Simulation summary

Crystal  Symmetry  Case  Theory  Remark  Result  measured
tetragonal TiPt5P  #123  -  PET-OMat-S (machine-learned potential)  without LO-TO splitting  maximum zone-center phonon frequency (no LO-TO splitting) 325 1/cm  -
tetragonal CaPdGa2Sn  #107  constrained to the CaPdGa2Ge lattice  LDA  -  electronic density of states near the Fermi level (within about 0.2 eV) 0.323 states/eV per atom  -
tetrataenite (NiFe)  -  uniaxial strain ∥ [100]: +1.5%  optPBE-vdW  -  mean atomic volume 11.5 Å³ per atom  unstrained NiFe (P4/mmm): volume 11.49 Å³/atom (diffraction)
tetragonal K2AlGaTe4  #121  -  r2SCAN+D3(BJ)-ATM  without LO-TO splitting  maximum zone-center phonon frequency (no LO-TO splitting) 320 1/cm  -